DFT results

Crystal, Symmetry, Case, Method, Remark, Volume [Å³/atom], observed
Hg2Nb2O7, Fd-3m, -, GGA-PBEsol, -, 13, -
tetragonal manganese iron zinc carbide (Mn2FeZnC), "P4/mmm, No. 123", under uniaxial strain of +0.8% in the [001] direction, MACE-MPA-0 (machine-learned potential), -, 12, -
Ag2S, Cmcm, started as Cmcm, r²SCAN, -, 20, Ag2S (P21/c): volume = 17.97 Å³/atom (diffraction)
h-magnesium monoxide, -, -, GGA-PBEsol, -, 11, "MgO (Fm-3m): volume = 9.28 Å³/atom (77 K, diffraction)"
cubic ordered Mg0.75Zn0.25O, "Pm-3m, No. 221", -, rigid-ion Morse (force field), -, 9, -
rhombohedral Mo-Co compound MoCo, "R-3m, No. 166", -, PET-OMat-S (machine-learned potential), not the ground state, 13, -
tetragonal lead zirconium tin oxide (Pb2ZrSnO6), "P4/mmm, No. 123", pressurized to 2.5 GPa, MACE-MPA-0 (machine-learned potential), -, 14, -
hexagonal lithium beryllium antimonide (LiBeSb), "P63/mmc, No. 194", -, r2SCAN+D3(BJ), -, 19, LiBeSb (P63mc): volume = 16.78 Å³/atom (diffraction)
CuBiS2, P3m1, -, rev-vdW-DF2, -, 23, CuBiS2 (Pnma): volume = 21.85 Å³/atom (diffraction)
Mo4S5SeTe2, Cm, -0.75% biaxial strain in the (100) plane, rev-vdW-DF2, -, 20, -
PdPtS2, R3m, -, rev-vdW-DF2, -, 18, -
rhombohedral ordered NiGe0.25Si0.75, "R3, No. 146", -, GGA-PBEsol, -, 12, -
LiTaO3, C2/c, -2% biaxial strain in the (100) plane, MACE-MPA-0 (machine-learned potential), -, 12, unstrained LiTaO3 (R3c): volume = 10.56 Å³/atom (diffraction)
NiPdGeSi, Pm, +1% biaxial strain in the (100) plane, MACE-MPA-0 (machine-learned potential), -, 14, -
tetragonal Ru-Pt-Ni compound Ru2PtNi, "P4mm, No. 99", (001)-plane biaxial strain: +1.2%, GGA-PBE, -, 14, -
rhombohedral titanium bismuth iron oxide (TiBiFe2O6), "R3, No. 146", -, CHGNet 0.3.0 (machine-learned potential), -, 12, -
orthorhombic cobalt palladium gallium germanide (Co5Pd3Ga2Ge2), "Pmm2, No. 25", pressurized to 4.5 GPa, GGA-PBE, -, 13, -
trigonal ZrSeTe, "P3m1, No. 156", -, rev-vdW-DF2, -, 28, -
rhombohedral copper(I) gallium oxide, "R3m, No. 160", -, MACE-MPA-0 (machine-learned potential), -, 13, CuGaO2 (R-3m): volume = 11.32 Å³/atom (diffraction)
3C-carborundum, "F-43m, No. 216", (001)-plane biaxial strain: -3%, PBE+D3, -, 10, unstrained SiC (F-43m): volume = 10.35 Å³/atom (diffraction)
HfTiIr2Si4, Pm, at 6 GPa, MACE-MPA-0 (machine-learned potential), doubtful: it relaxed to a cell whose proportions differ from the given one's by over 8%, 14, -
orthorhombic zirconium oxide, "Pnma, No. 62", -, GGA-PBE, -, 21, ZrO2 (P21/c): volume = 11.88 Å³/atom (diffraction)
1T-PtSe2, P-3m1, -, LDA, doubtful: it relaxed to a cell whose proportions differ from the given one's by over 8%, 19, volume = 20.18 Å³/atom (diffraction)
tetragonal cerium tin oxide (Ce3SnO8), "P4/mmm, No. 123", -, MACE-MPA-0 (machine-learned potential), -, 13, -
ZrSe, P63/mmc, -, r²SCAN, -, 20, -
tetragonal BaNi2AsSb, "I4mm, No. 107", under uniaxial strain of +4.5% in the [001] direction, GGA-PBE, -, 22, -
trigonal HgZnSSe, "P3m1, No. 156", -, GGA-PBE, -, 25, -
body-centered cubic vanadium metal, -, (110)-plane biaxial strain: +1%, GGA-PBE, -, 14, unstrained V (Im-3m): volume = 13.83 Å³/atom (diffraction)
trigonal elemental selenium, -, -, LDA, doubtful: it relaxed to a cell whose proportions differ from the given one's by over 8%, 24, volume = 27.26 Å³/atom (diffraction)
tetragonal barium strontium ruthenium oxide (BaSr2Ru3O9), "P4/mmm, No. 123", (100)-plane biaxial strain: +0.5%, GGA-PBEsol, -, 12, -
tetragonal PrMn2Ge2C, "P4/mmm, No. 123", -, MACE-MPA-0 (machine-learned potential), -, 15, -
monoclinic Ti-Ni-Al compound Ti2NiAl5, "P2, No. 3", pressurized to 16 GPa, GGA-PBEsol, -, 13, -